Simulation summary

When the (010) surface of copper germanium sulfide (Imm2, No. 44) (t_film = 22.1 Å) is calculated with HSE06 hybrid DFT, the calculated lowest direct band-gap energy E_dir is 0.695 eV. In experiments on bulk Cu2GeS3 (Cc), the band gap is 1.59 eV (exciton photoluminescence).
We ran r2SCAN+D3(BJ) on a sheet of AsP (P3m1) (1 layer) and found that its calculated lowest direct band-gap energy E_dir is 2.438 eV. As measured, bulk P0.5As0.5 (alloy, Cmce) has a band gap of 0.26 eV (absorption edge from polarised infrared reflection).
We ran HLE17 on the (010) surface of TlHClBr (Cm, No. 8) (t_film = 10.0 Å) and found that its calculated lowest direct band-gap energy E_dir is 4.756 eV.
When TiSi3C4 (Cm, No. 8) is calculated with DFT (PBEsol), the calculated lowest direct band-gap energy E_dir is 1.940 eV.
We ran r2SCAN+D3(BJ)-ATM on an atomically thin sheet of niobium oxide dibromide (C2, No. 5) (1L) and found that its calculated lowest direct band-gap energy E_dir is 1.347 eV.
We ran HSE12s on the (010) surface of barium orthosilicate (P21/m, No. 11) (t_film = 14.2 Å) and found that its calculated lowest direct band-gap energy E_dir is 5.006 eV.
When an atomically thin sheet of ordered Hf0.8Zr0.2Se1.6Te0.4 (Cm, No. 8) (2-layer) is calculated with HSE06+D3(BJ), the calculated lowest direct band-gap energy E_dir is 0.451 eV.
We ran HSE12 on NbSe2I2 (C2/m, No. 12) and found that its calculated lowest direct band-gap energy E_dir is 2.209 eV.